Computed values

1. WSSe in R3m: rVV10 elastic stiffness coefficient c33 52.27 GPa, elastic stiffness coefficient c44 13.75 GPa, Voigt-Reuss-Hill Poisson ratio ν_VRH 0.238
2. AuLi₂ in Immm: DFT-PBEsol ΔE_f -0.4 eV per atom
3. InAl5As3P3 in P3m1, at 6 GPa: hybrid DFT (HSE06) length of lattice vector a 3.898 Å, cell parameter along the c axis 19.17 Å, mass density 3.735 g/cm^3, ⟨d_NN⟩ 2.361 Å, minimum first-shell distance around P 2.322 Å, distance from phosphorus to the furthest atom in its first coordination sphere 2.362 Å
4. Ca₆HfS₈ in Fm-3m, +3% uniaxial strain along [111]: MACE-MPA-0 (machine-learned potential) strain energy 4.946 meV per atom, stress along the uniaxial loading direction (positive for tension) 2.190 GPa
5. FeRh₂Al in P4/mmm: r²SCAN+rVV10 calculated E_gap 0.0 eV
6. Mn₂Mo₃Pt₂Ni₃ in P4/mmm, on the lattice of Mn2Fe3Pt2Ni3: DFT (r2SCAN) (remark: doubtful) near-Fermi-level density of states (DOS, window half-width ≈ 0.2 eV) 0.804 states/eV per atom, spin polarization around the Fermi energy -17.23 %, G_H 100.9 GPa, Young's modulus (Voigt–Reuss–Hill average) 271.4 GPa, elastic stiffness coefficient c11 437.1 GPa, elastic stiffness coefficient c12 149.7 GPa
7. Pb2Sn2HgS5 in Cm, Cm order with 38% unlike pairs: DFT (LDA) (remark: doubtful: it includes the strain energy of another functional's geometry) relative energy vs. the Cm ordering with 14% heteroatomic pairs 0.425 meV per atom
8. U2Ir2In in P4/mbm: DFT (r2SCAN) magnetic moment per atom 0.8 μB/atom
9. PbCd3SeTe3 in Pmm2, +1% biaxial strain in the (001) plane: DFT (r2SCAN) average volume per atom 37 Å³/atom
10. AgNi₂IO₆ in R3: DFT (r2SCAN) (remark: not the ground state) K_0 142 GPa
11. SrGeH6 in Fm-3m: HSE06+BSE E_b^exc of the direct-exciton ground state 0.821 eV
12. Y₃As₂Bi in P-3m1, P3m1 order with 33% unlike pairs: MACE-MPA-0 (machine-learned potential) (remark: doubtful: a label or description may not fit the structure that was computed) relative energy vs. the P-3m1 ordering with 33% heteroatomic pairs 0.048 meV per atom
13. Hf2Ni2GaBi in P-4m2, on the lattice of Hf2Pt2GaBi: PET-OMat-S+D3(BJ) (machine-learned potential) K_0 66 GPa
14. C₂₀H₁₆Br₂ in P-1, at 1.5 GPa: PET-OMat-S+D3(BJ) (machine-learned potential) average volume per atom 9 Å³/atom; vs experiment: C20H16Br2 (P-1) at ambient pressure: volume 10.60 Å³/atom (133 K, diffraction)
15. SmSc₂O₄Cl in P4/mmm: LDA+U+SOC highest spin magnetic moment among all atomic sites 4.883 Bohr magnetons, maximum magnitude of the site-projected orbital moment 2.010 Bohr magnetons
16. Hg₅Se₄Te in P3m1, -1.5% uniaxial strain along [0001]: DFT (r2SCAN) length of lattice vector a 4.455 Å, cell parameter along the c axis 35.74 Å, mass density 7.819 g/cm^3, ⟨d_NN⟩ 2.691 Å, minimum first-shell distance around Te 2.789 Å, distance from tellurium to the furthest atom in its first coordination sphere 2.847 Å